PBE0@PBE run on beta-YDS(110) surface, film 5.4 angstroms in thickness finished: electron affinity = 1.63 eV
PBEsol run on MgZn4O5 [I-4], (100) surface, 14.4 Å film finished: electron affinity = 4.87 eV [expt.: Zn0.8Mg0.2O (P63mc): electron affinity = 3.7 eV (film, UPS and UV-vis Tauc gap)]
PBE run on SnGe₂C₃(010) surface [Imm2], H-passivated thin film, t = 5.0 Å finished: electron affinity = 1.77 eV
LDA run on Sb₄S₃SeTe₂ [Pm], 2D slab, number of layers: 3 (remark: doubtful) finished: electron affinity = 4.72 eV
PBE run on Ga₃PAs₂(112̄0) surface [P3m1], film 3.9 angstroms in thickness finished: electron affinity = 3.47 eV
PBE+D3(BJ) run on PtS2 [P-3m1], sheet, 2 layers finished: electron affinity = 4.72 eV
HSE06@PBE run on GeSi₂N₄(010) surface [P2₁/m], film 7.4 angstroms in thickness finished: electron affinity = 4.49 eV
TPSS run on zincblende aluminium phosphide(110) surface, film 17.4 angstroms in thickness finished: electron affinity = 4.48 eV
PBE run on tungsten disulphide, 2D slab finished: electron affinity = 3.91 eV
PBE run on AlGaN₂(112̄0) surface [R3m], film 4.7 angstroms in thickness finished: electron affinity = 3.94 eV
HSE06@PBE run on ZnCd₂S₂Se(100) surface [I4̄m2], film 6.1 angstroms in thickness finished: electron affinity = 3.75 eV
PBE+D3(BJ) run on Sb₂SeTe₂ [R3̄m], 2D slab, number of layers: 3 (remark: doubtful) finished: electron affinity = 4.16 eV
HSE06 run on ZnMgSe₂(112̄0) surface [R3m], film 8.2 angstroms in thickness finished: electron affinity = 3.29 eV
B3LYP run on In₃P₂As(112̄0) surface [P3m1], film 4.3 angstroms in thickness finished: electron affinity = 3.06 eV
LDA run on rock-salt PbSe [Fm-3m], (110) surface, 8.8 Å film finished: electron affinity = 3.92 eV [expt.: PbSe (Fm-3m): electron affinity = 4.2 eV]
MS2 run on zinc-blende GaP [F-43m], (110) surface, 9.6 Å film finished: electron affinity = 4.43 eV [expt.: electron affinity = 3.45 eV (single crystal, (110) face, cleaved surface, approximate preliminary value, photoemission)]
HSE06 run on zincblende boron nitride(110) surface, film 6.4 angstroms in thickness finished: electron affinity = 3.82 eV [expt.: BN (cubic, F-43m): electron affinity = -0.3 eV]
PBEsol run on silver indium ditelluride(112̄0) surface [R3m], film 7.0 angstroms in thickness finished: electron affinity = 4.51 eV
HSEsol run on Ga₂InAs₃(100) surface [Imm2], film 8.2 angstroms in thickness finished: electron affinity = 3.72 eV
RPBE run on GaAl₇Te₂Se₂S₄, 2D slab finished: electron affinity = 3.50 eV
r2SCAN+rVV10 run on WMoO6 [Amm2], sheet, 2 layers (remark: doubtful: the smearing may have much effect on the result) finished: electron affinity = 8.99 eV
PBE+D3(BJ) run on ZrMo2O8 [P-3m1], sheet, 3 layers finished: electron affinity = 5.67 eV
PBEsol run on wurtzite InN [P63mc], (11-20) surface, 3.6 Å film finished: electron affinity = 4.47 eV [expt.: InN (P63mc): electron affinity = 5.8 eV (approximate)]
PBEsol run on hafnium(IV) selenide, 2D slab finished: electron affinity = 5.03 eV
HSE06@PBE run on CdI2-type MgI2 [P-3m1], sheet, 2 layers finished: electron affinity = 2.40 eV
HSE06 run on zinc-blende ZnSe [F-43m], (110) surface, 4.1 Å film finished: electron affinity = 3.05 eV [expt.: electron affinity = 4.12 eV ((110) face, photoemission ionisation energy minus band gap)]
HSE06+D3(BJ) run on antimony tritelluride [R3̄m], 2D slab, 1L finished: electron affinity = 4.10 eV
r²SCAN run on CaZnF4 [I41/a], (001) surface, 5.5 Å film finished: electron affinity = 2.68 eV
LDA run on Al₂GaP₃(100) surface [I4̄m2], film 3.9 angstroms in thickness finished: electron affinity = 3.93 eV
RPBE run on In₂PSb(112̄0) surface [R3m], film 6.6 angstroms in thickness finished: electron affinity = 4.26 eV
LDA run on rutile GeO2 [P42/mnm], (100) surface, 8.9 Å film finished: electron affinity = 6.46 eV
r²SCAN run on rocksalt barium monoselenide(110) surface, film 14.1 angstroms in thickness finished: electron affinity = 1.98 eV [expt.: BaSe (cubic, Fm-3m): electron affinity = 0.95 eV (298 K)]